crystal	space group	functional	result	experiment
InCrF3	P3121, trigonal	r²SCAN+rVV10	density 4.99 g cm⁻³; formation energy ΔE_cp relative to the most competing phases 187 meV/atom; energy of cohesion 4.13 eV per atom	-
CrAsTe3	P21/m, monoclinic	r²SCAN+rVV10	E_form -0.2 eV per atom	-
hausmannite (manganomanganic oxide)	-	r²SCAN+U+rVV10	maximum on-site magnetic moment 4.01 μB; magnetization 0.00 T; magnetic energy difference ΔE = E_other − E_FM (lowest-energy other order) -47 meV per magnetic atom	ordered moment = 4.2 μB (give or take 0.1, for Mn²⁺ on the tetrahedral site, the largest, at 10 K, by neutron diffraction, on a powder of the natural mineral), saturation magnetisation = 0.274 T (body-centred tetragonal, 0 K)
Hg2MnF6	I4/m, tetragonal	r²SCAN+U	computed energy band gap 1.7 eV	-
βII-lithium iron orthosilicate	-	r²SCAN+U	average volume per atom 10 A^3/atom	volume = 10.44 Å³/atom (diffraction)
TiW4C5	R-3m, rhombohedral	r²SCAN	net spin moment 0.0 μB/atom	-
NbSeCl3	P2/c, monoclinic	r²SCAN+rVV10	density 3.73 g cm⁻³; formation energy ΔE_cp relative to the most competing phases -6 meV/atom; energy of cohesion 4.08 eV per atom	-
TlIrTeBr2	C2/m	r²SCAN+rVV10	net spin moment 0.0 μB/atom	-
Al2SiCN2	P3m1, trigonal	r²SCAN	E_form -1.2 eV per atom	-
CaFeO2	P-421m	r²SCAN	average volume per atom 12 A^3/atom	CaFeO2 (P4/mmm): volume = 12.69 Å³/atom (diffraction)
Cs4NiOF4	I4/mmm	r²SCAN+U	average volume per atom 23 A^3/atom	-
YPd2Ga2 (114) surface	I4/mmm, tetragonal	r²SCAN	surface energy per unit area 1.2 J/m2	-
tetragonal bismuth cobaltate	P4mm, tetragonal	r²SCAN+rVV10	maximum on-site magnetic moment 2.62 μB; magnetization 0.00 T; magnetic energy difference ΔE = E_other − E_FM (lowest-energy other order) -205 meV per magnetic atom	ordered moment = 2.93 μB (tetragonal, for Co, 300 K)
LiMn2CuP2	P-4m2, tetragonal	r²SCAN	density 4.43 g cm⁻³; energy of cohesion 3.67 eV per atom	-
ordered Sc0.5Al0.5N	R-3m, rhombohedral	r²SCAN	average volume per atom 11 A^3/atom	-
Hf2GeO6	P-1, triclinic	r²SCAN	E_form -3.1 eV per atom	-
NaMgSb	F-43m	HSE	computed energy band gap 1.8 eV	-
RhSbS	P213	r²SCAN	E_form -0.7 eV per atom	-
Ag2ZnO2	C2/c, monoclinic	r²SCAN	density 6.26 g cm⁻³; formation energy ΔE_cp relative to the most competing phases 98 meV/atom; energy of cohesion 3.22 eV per atom	-
GdB2C	Pmma, orthorhombic	r²SCAN	shear modulus 122 GPa; E 290 GPa	-
K2UGeO6	P42/m, tetragonal	r²SCAN+rVV10	average volume per atom 16 A^3/atom	-
K2ZnSiS4	C2	r²SCAN+rVV10	net spin moment 0.0 μB/atom	-
GdSeF	P4/nmm, tetragonal	r²SCAN	E_form -3.2 eV per atom	-
W2Be3Si	P63/mmc, hexagonal	r²SCAN	net spin moment 0.0 μB/atom	-